With PBE+D3, we obtain for a sheet of GeC (remark: without LO-TO splitting) a highest zone-center phonon of 823 cm⁻¹. Calculations on Heusler Zn2CuAu with MACE-MPA-0 (machine-learned potential) yield an elastic constant C11 of 111.7 GPa, an elastic constant C12 of 116.0 GPa and an elastic constant C44 of 50.88 GPa. Calculations on Sn2ZrTiO6 (space group P4/mmm) with WC (remark: doubtful: it includes the strain energy of another functional's geometry) yield a formation energy of -2.31 eV per atom. With HSE06, we obtain for the scandium zinc aluminum carbide ScZnAlC2 (space group P-4m2, #115) a calculated band gap of 1.46 eV. With MACE-MPA-0 (machine-learned potential), we obtain for CoPt2Fe (space group Pmmm) (remark: without LO-TO splitting) a highest zone-center phonon of 207 cm⁻¹. With PBE, we obtain for Lu3V3Sb4 (space group I-43d) a formation energy of -0.17 eV per atom. With PBE, we obtain for HfGa8 intermetallic (space group I4/mmm, #139) a volume of 18.3 Å³ per atom. Calculations on InAl2Sb2As (space group P3m1) with GW (G0W0@PBEsol) yield a calculated smallest direct gap of 0.774 eV. Calculations on ilmenite silver bismuthate with r2SCAN (remark: doubtful) yield a density of states within about 0.2 eV of the Fermi level of 0.155 states/eV per atom. Calculations on alpha-quartz SiO2 (space group P3221) (+2% biaxial strain in the (0001) plane) with PBEsol+D3(BJ)-ATM yield an energy relative to the unstrained cell of 2.550 meV/atom and a mean in-plane stress, positive in tension of 1.548 GPa. With PBE+U, we obtain for Ba5VSn4O15 (space group Cmmm) a volume of 14.2 Å³ per atom. With MACE-MPA-0 (machine-learned potential), we obtain for Ti2KCP (space group P4mm, #99) a formation energy of -0.43 eV per atom. Calculations on Lu2LaSbO6 (space group R32, #155) with PBE yield an electron effective mass of 0.59 electron masses. With PET-OMAD-S (machine-learned potential), we obtain for TaMoCSn (space group Pmm2, #25) a volume of 17.7 Å³ per atom. With PBEsol, we obtain for LaYSi2O7 (space group C2, #5) a static dielectric constant of 10.6. Calculations on an isolated sheet of bismuth indium bromide BiInBr6 with PBE yield an electron affinity of 4.11 eV. With HSE06, we obtain for tetragonal calcium titanium trioxide perovskite (-3% uniaxial strain along [110]) a calculated band gap of 3.71 eV. When unstrained CaTiO3 (Pnma) is measured, the band gap is 3.4 eV (ceramic, approximate). Calculations on O3-sodium cobalt oxide (space group R-3m, #166) with r2SCAN yield a volume of 9.3 Å³ per atom. Calculations on TiN (titanium(III) nitride) with PBE yield a formation energy of -1.75 eV per atom. Experiment gives it a formation enthalpy of -336 kJ/mol (NaCl type, 298 K). With HSE06@PBE, we obtain for ZrSi3O8 (space group Fmm2) (-2% uniaxial strain along [001]) a calculated band gap of 6.57 eV. With r2SCAN, we obtain for GeSiO4 (space group Cmmm) (remark: without LO-TO splitting) a highest zone-center phonon of 906 cm⁻¹. With PBE, we obtain for Si4CGe3 (space group Pm, #6) (+3.6% uniaxial strain along [001]) a volume of 19.4 Å³ per atom. Calculations on AuCoSe2 (space group Amm2) with PBEsol (remark: doubtful) yield a formation energy of 0.18 eV per atom. Calculations on wurtzite boron monophosphide (space group P63mc, #186) with MACE-MPA-0 (machine-learned potential) yield a bulk modulus of 146 GPa. Experimentally, BP (F-43m) has a bulk modulus of 172 GPa.